Simulation summary

At the rev-vdW-DF2 level, Al3B5N8 [Pmm2, orthorhombic] shows an average volume per atom of 10.3 A^3/atom.

At the r²SCAN level, Al2Sc2YN5 [R3m, rhombohedral] shows an effective mass of electrons of 0.34 m_0.

According to PBEsol, silicon(IV) oxide [Pnma, orthorhombic] has a calculated energy band gap of 5.35 eV. Experiment gives SiO2 (amorphous, fused silica) a band gap of 9.0 eV (298 K).

At the r²SCAN level, Ag4Na4SeSTe2 [I4mm, tetragonal] (+3.6% biaxial strain in the (001) plane) shows a strain energy per atom of 9.270 meV atom⁻¹ and a half-trace of the in-plane stress tensor (compression negative) of 1.637 GPa.

At the PBE+D3(BJ) level, BiAsPI [P3m1] shows an average volume per atom of 26.3 A^3/atom.

According to vdW-DF-C09, PbZrBa2O6 [P4/mmm, tetragonal] (+1% biaxial strain in the (110) plane, other dimensions held) has a strain energy per atom of 3.204 meV atom⁻¹ and a half-trace of the in-plane stress tensor (compression negative) of 3.222 GPa.

At the GLLB-SC level, ordered W0.5Mo0.5Te2 [P-6m2, hexagonal] shows an effective mass of electrons of 0.47 m_0.

At the optB86b-vdW level, half-Heusler NiHfSi (+1.5% uniaxial strain along [001]) shows a strain energy per atom of 2.390 meV atom⁻¹ and a uniaxial stress (+ tensile, − compressive) of 3.243 GPa.

According to PET-MAD-S 1.6 (machine-learned potential), SnSi2Ge3 [Cc, monoclinic] has an enthalpy of formation of 0.04 eV per atom.

According to rev-vdW-DF2, SnMgSSe [P-6m2, hexagonal] (at 3 GPa) has an a of 3.976 Å, a lattice parameter c of 16.23 Å, a density of 3.798 g/cc, an average nearest-neighbour interatomic distance of 2.527 Å, a shortest Mg–X distance (X in the first shell) of 2.309 Å and a longest Mg–X distance (X = first-shell neighbor) of 2.309 Å.

At the PBE level, Mn2AlB2 MAB phase [Cmmm] (-2.4% uniaxial strain along [100]) shows an a of 2.824 Å, a cell length b of 11.21 Å, a lattice parameter c of 2.845 Å, a density of 5.842 g/cc, an average nearest-neighbour interatomic distance of 1.997 Å and a shortest B–X distance (X in the first shell) of 1.733 Å. Experimentally, Mn2AlB2 (orthorhombic Fe2AlB2-type MAB phase, Cmmm) has a = 2.918, b = 11.038, c = 2.893 Å (single crystal, on the paper's own axes).

According to LDA, PtRhW6 [P4/mmm, tetragonal] (+2% biaxial strain in the (001) plane) has a calculated energy band gap of 0.00 eV.

At the rSCAN level, a free-standing 2D crystal of Hf2TeSeS2 shows an ionization energy of 5.88 eV.

According to PBEsol, wurtzite boron monophosphide [P6_3mc, hexagonal] has a G_VRH of 164.1 GPa, a Hill-averaged Young's modulus of 372.2 GPa, a single-crystal elastic constant C11 of 413.1 GPa, a single-crystal elastic constant C12 of 62.97 GPa and a single-crystal elastic constant C13 of 27.69 GPa. In experiments on BP (F-43m), the shear modulus is 136 GPa and the Young's modulus is 324 GPa.

At the r²SCAN level, VY2PO8 [I-4m2, tetragonal] (-3% biaxial strain in the (001) plane, other dimensions held) shows a calculated energy band gap of 3.45 eV.

According to CHGNet 0.3.0+D3(BJ) (machine-learned potential), ordered LiCl0.8Br0.2 [Immm, orthorhombic] has an average volume per atom of 16.8 A^3/atom.

According to PBE, Ru2CrLi [Fm-3m, cubic] has a single-crystal elastic constant C44 of 79.41 GPa, a Hill-averaged Poisson ratio of 0.342, a v_L (polycrystal) of 5.946 km s⁻¹, a transverse acoustic velocity v_T in polycrystalline form of 2.917 km s⁻¹ and a Θ_D (elastic) of 421.9 K.

According to rev-vdW-DF2, TiNiCl6 [R3, rhombohedral] (+1.5% biaxial strain in the (0001) plane) has a strain perpendicular to the (0001) plane of -0.570 %.

According to PBE+U, Bi3Ni2O7 [Cmc2_1, orthorhombic] has a largest atomic spin magnetic moment of 1.750 μB.

At the PET-OMat-S (machine-learned potential) level, NiRuTi2Si2 [R-3m, rhombohedral] shows a lowest zone-center optical phonon frequency (negative if imaginary) of 136.7 cm-1.

At the PET-OMat-S (machine-learned potential) level, TiNbO4 [Cmmm] shows an average volume per atom of 11.5 A^3/atom.

According to r2SCAN+D3(BJ), gamma-copper monoiodide [F-43m, cubic] has a density of 5.925 g/cc, an average nearest-neighbour interatomic distance of 2.588 Å, an a of 5.977 Å and a smallest separation between any copper atom and another atom of 2.588 Å. Experiment gives it a density of 5.67 g/cm³ (cubic, 298 K) and a = 6.04 Å (cF8).

At the SevenNet-l3i5+D3(BJ) (machine-learned potential) level, Ti3SrBa2O9 [Pmm2, orthorhombic] (-2.4% uniaxial strain along [001]) shows a strain energy per atom of 2.560 meV atom⁻¹ and a uniaxial stress (+ tensile, − compressive) of -2.974 GPa.

According to PBE+D3(BJ), nickel hexathiohypodiphosphate [C2/m, monoclinic] (+2% biaxial strain in the (001) plane) has a largest atomic spin magnetic moment of 1.102 μB, a strain energy per atom of 7.425 meV atom⁻¹ and a half-trace of the in-plane stress tensor (compression negative) of 3.435 GPa. In experiments on unstrained NiPS3 (C2/m), the ordered moment is 1.05 μB (for Ni, by neutron diffraction).

At the HSE06@PBE level, Zr2HfO6 [Immm, orthorhombic] shows a calculated minimum direct energy gap of 5.642 eV.

At the rSCAN level, In2Au [Fm-3m, cubic] (+1% biaxial strain in the (001) plane) shows a calculated energy band gap of 0.00 eV. Measurements on unstrained In2Au (Fm-3m) find a band gap of 0 eV (a metal, no gap).

At the r²SCAN level, karrooite (magnesium dititanate) [Cmcm, orthorhombic] (+2% biaxial strain in the (100) plane, other dimensions held) shows an average nearest-neighbour interatomic distance of 1.909 Å, a shortest O–X distance (X in the first shell) of 1.824 Å and a longest O–X distance (X = first-shell neighbor) of 2.244 Å.

According to PBE, Sb [Pm-3m] has a N(E) within ~0.2 eV of E_F of 0.503 states/eV per atom and a mean Fermi speed of 15.58 10⁵ m/s.

According to LDA, WMoSTe3 [P3m1] (remark: doubtful: it includes the strain energy of another functional's geometry) has an enthalpy of formation of -0.35 eV per atom.

According to PW91, AgK5Se3 [P-62m, hexagonal] has a calculated minimum direct energy gap of 1.139 eV.

At the PET-MAD-S 1.6 (machine-learned potential) level, A15 Mo3Ga [Pm-3n] (-1% biaxial strain in the (001) plane) shows a strain energy per atom of 3.906 meV atom⁻¹ and a half-trace of the in-plane stress tensor (compression negative) of -4.221 GPa.

According to r²SCAN, HfTiO4 [Pmmm] (+1% biaxial strain in the (001) plane) has an a of 3.129 Å, a cell length b of 6.716 Å, a lattice parameter c of 6.660 Å, a density of 6.890 g/cc, an average nearest-neighbour interatomic distance of 2.013 Å and a shortest Ti–X distance (X in the first shell) of 1.989 Å. In the lab, unstrained HfTiO4 (Pbcn) shows a density of 7.21 g/cm³.